We ran r2SCAN+rVV10 on GeSiTe₃ (C2/m, monoclinic) and found that its hole mass in the heaviest direction is 3.93 mₑ, its holes' distance to the next band at their edge is 0.68 eV, its holes' least distance to the next band, among the states near their edge is 0.58 eV and its distance from the holes' edge to the other spin's is 0.00 eV.
When PdSnSe₃ (C2/m, monoclinic) is calculated with r2SCAN+rVV10, the formation energy is -0.37 eV per atom.
We ran GGA-PBEsol on CaMg₂Bi₂ (P-3m1, trigonal) (temperature: 300, grain: 20) and found that its lattice thermal conductivity in its best direction at 300 K by the Boltzmann equation in PBEsol is 4.14 W/(m K), its mean lattice thermal conductivity with one isotope of each element at 300 K by the Boltzmann equation in PBEsol is 3.95 W/(m K), its share of the heat-carrying phonons' scattering that is by four-phonon collisions at 300 K by the Boltzmann equation in PBEsol is 14.3 %, its free path beyond which half of the heat is carried at 300 K by the Boltzmann equation in PBEsol is 39.6 nm, its lattice thermal conductivity along a at 300 K by the Boltzmann equation in PBEsol is 3.82 W/(m K) and its lattice thermal conductivity along b at 300 K by the Boltzmann equation in PBEsol is 3.82 W/(m K). Measurements on CaMg2Bi2 (P-3m1) find a thermal conductivity of 2.9 W/(m K) (polycrystal, 302 K, less the electrons' part).
We ran r2SCAN meta-GGA on CaTaN₂ (R-3m, rhombohedral) and found that its density is 8.61 g/cm³, its energy above competing phases is 16 meV/atom, its cohesive energy is 6.34 eV/atom and its states at Fermi level is 0.31 per eV per atom.
When C₃H₈ON₂F (P1, triclinic) is calculated with HSE06+D3, the magnetic moment is 0.00 μB per atom.
When the (10-11) facet of Sc₂ZrCo₉ (R-3m, rhombohedral) is calculated with r2SCAN meta-GGA, the surface energy is 2.12 J/m².
We ran r2SCAN+U on Cu₂NiSiO₅ (C2/m, monoclinic) and found that its calculated Kane energy of the transition across the least direct gap is 0.01 eV, its calculated height of the onset of absorption above the band gap is 0.21 eV, its birefringence at 589 nm is 0.091 and its refractive index at 589 nm is 2.25.
We ran Boltzmann equation in r2SCAN on BaVTeO6 (P-31c) (remark: without scattering by spins) and found that its ratio of the best direction's lattice thermal conductivity to the worst's at 300 K by the Boltzmann equation in r2SCAN is 1.73, its lattice thermal conductivity in r2SCAN at 300 K in the worst direction is 2.61 W/(m K) and its mean lattice thermal conductivity at 300 K by the Boltzmann equation in r2SCAN is 3.87 W/(m K).
We ran phonons alone in r2SCAN, at 300 K on LaYPd₄ (F-43m, cubic) (spin-orbit: if heavy) and found that its phonon-limited resistivity at 300 K in r2SCAN, with any correction for spin-orbit coupling is 59.14 μΩ cm and its mean free path of electrons at 300 K in r2SCAN, with any correction for spin-orbit coupling is 5.6 nm.
When NiRu3 (P63/mmc) is calculated with r2SCAN meta-GGA, the calculated band gap is 0.00 eV.
When SrLaMgTaO₆ (P2₁, monoclinic) (carriers: electrons) is calculated with HSE06 hybrid DFT, the electron mass in HSE06, in the lightest direction is 1.56 mₑ, the electron mass in HSE06, in the heaviest direction is 4.06 mₑ, the assured density-of-states mass of the electrons in HSE06 is 2.11 mₑ, the complexity factor of the electrons in HSE06 is 0.9, the assured complexity factor of the electrons in HSE06 is 0.9 and the least vertical distance from the electrons' band to the next, near its edge, in HSE06 is 0.07 eV.
We ran r2SCAN, Reuss's bound at 300 K on larnite (calcium orthosilicate) and found that its Reuss bulk modulus at 300 K by r2SCAN is 101.7 GPa. As measured, it has a bulk modulus of 103 GPa (powder).
We ran r2SCAN meta-GGA on the (01-15) surface of Ag3Se4Cl (R3m) and found that its surface energy is 0.15 J/m².
We ran r2SCAN+rVV10 on the (101) facet of bismuth manganese trioxide (Pnma, orthorhombic) and found that its work function is 3.66 eV.
We ran r2SCAN meta-GGA on La₃Al₂ (Immm, orthorhombic) and found that its density is 5.34 g/cm³, its energy above competing phases is 10 meV/atom, its cohesive energy is 4.17 eV/atom and its states at Fermi level is 0.62 per eV per atom.
When A15-type V₃Ge is calculated with r2SCAN, with independent particles, the film's extinction coefficient k at 193 nm is 2.14, the film's refractive index n at 193 nm is 1.81 and the thickness for an optical density of 3 at 193 nm is 50 nm.